Calculated properties

Task: estimate the PET-OMat-S (machine-learned potential) result for tetragonal GdPdSb2 [P4/nmm].
Answer: mean atomic volume 24.0 Å3/atom

Task: estimate the r2SCAN result for tetragonal Ge2La2OY2 [I4/mmm].
Answer: mean atomic volume 24.4 Å3/atom

Q: What does r2SCAN give for monoclinic AuSe3SrY [P21/m]?
A: The mean atomic volume is 26.2 Å3/atom.

Task: estimate the HSE06 result for Al3PAs2 [Cmc21].
Answer: mean atomic volume 22.0 Å3/atom

Q: What does HSE06 give for orthorhombic Ge2MoSi2W [Amm2]?
A: The mean atomic volume is 14.1 Å3/atom.

Q: What does HSE06 give for Hf2SiGeO8 [I-4m2]?
A: The mean atomic volume is 11.1 Å3/atom.

Task: estimate the HSE06 result for orthorhombic Ba3SnTe4 [Pmm2].
Answer: mean atomic volume 41.7 Å3/atom

Task: estimate the PET-OMAD-S (machine-learned potential) result for PtAsN [P213].
Answer: mean atomic volume 13.2 Å3/atom

Q: What does PET-OMat-S (machine-learned potential) give for hexagonal CTi2V [P63/mmc]?
A: The mean atomic volume is 13.4 Å3/atom.

Task: estimate the MACE-MPA-0 (machine-learned potential) result for SnSi5N8 [Pm].
Answer: mean atomic volume 11.5 Å3/atom

Task: estimate the PET-MAD-S 1.6 (machine-learned potential) result for monoclinic Ge2LaPd5 [C2/m].
Answer: mean atomic volume 17.7 Å3/atom

Q: What does PBEsol give for monoclinic MnPd3Pt2 [C2] (remark: not the ground state)?
A: The mean atomic volume is 14.5 Å3/atom.

Task: estimate the PBEsol result for triclinic CdCu2S2Se2Si [P1] (remark: doubtful: it relaxed to a cell whose proportions differ from the given one's by over 8%).
Answer: mean atomic volume 20.2 Å3/atom

Q: What does PBEsol give for tetragonal Co2Ni3Ru [P4/mmm]?
A: The mean atomic volume is 11.0 Å3/atom.

Task: estimate the MACE-MPA-0 (machine-learned potential) result for ScNi2Pt2Au [Imm2].
Answer: mean atomic volume 15.4 Å3/atom

Q: What does r2SCAN give for orthorhombic CuO3Sr2 [Immm]?
A: The mean atomic volume is 14.5 Å3/atom.
As measured, CuO3Sr2 (Immm) has a volume of 14.54 Å³/atom (diffraction).

Task: estimate the PBEsol result for orthorhombic Lu3NbO7 [Cmcm].
Answer: mean atomic volume 12.4 Å3/atom

Task: estimate the r2SCAN result for orthorhombic Ca2Cu [Pnma].
Answer: mean atomic volume 30.6 Å3/atom

Task: estimate the PBEsol result for Ru6Co8CuAg [P1].
Answer: mean atomic volume 12.0 Å3/atom

Q: What does vdW-DF3-opt2 give for orthorhombic ordered Ta0.5Nb1.5Ru [Amm2]?
A: The mean atomic volume is 16.4 Å3/atom.

Task: estimate the r2SCAN+D3(BJ)-ATM result for monoclinic N5Nb3Ti2 [C2/m].
Answer: mean atomic volume 10.2 Å3/atom

Q: What does PBEsol give for tetragonal As2CdMgO2Y2 [P-4m2]?
A: The mean atomic volume is 18.1 Å3/atom.

Q: What does r2SCAN give for orthorhombic FeZr3 [Cmcm]?
A: The mean atomic volume is 19.9 Å3/atom.
In the lab, it shows a volume of 20.09 Å³/atom (diffraction).

Task: estimate the MACE-MPA-0 (machine-learned potential) result for monoclinic Co5Fe3Ni2 [Cm].
Answer: mean atomic volume 11.3 Å3/atom

Task: estimate the HSE06 result for monoclinic CN2Si3W6 [P2].
Answer: mean atomic volume 12.8 Å3/atom

Task: estimate the EAM (force field) result for MoFe2Pt3 [P4/mmm].
Answer: mean atomic volume 13.8 Å3/atom

Task: estimate the PBEsol result for tetragonal Cu2EuGa2 [P4/nmm].
Answer: mean atomic volume 17.4 Å3/atom

Task: estimate the PBEsol result for Ta11Ru [Immm].
Answer: mean atomic volume 17.2 Å3/atom

Q: What does AM05 give for Sr6N2OF3 [C2/m]?
A: The mean atomic volume is 18.5 Å3/atom.

Task: estimate the r2SCAN result for cubic Hf3V [Fm-3m] (remark: doubtful: the run may have ended in a false, metastable or unconverged electronic or spin state).
Answer: mean atomic volume 19.7 Å3/atom

Q: What does HSE06 give for CaMoO4 [I41/amd]?
A: The mean atomic volume is 15.0 Å3/atom.
Experimentally, CaMoO4 (I41/a) has a volume of 12.98 Å³/atom (diffraction).

Task: estimate the PET-OMat-S (machine-learned potential) result for orthorhombic Br3ClPdTl2 [Amm2].
Answer: mean atomic volume 35.7 Å3/atom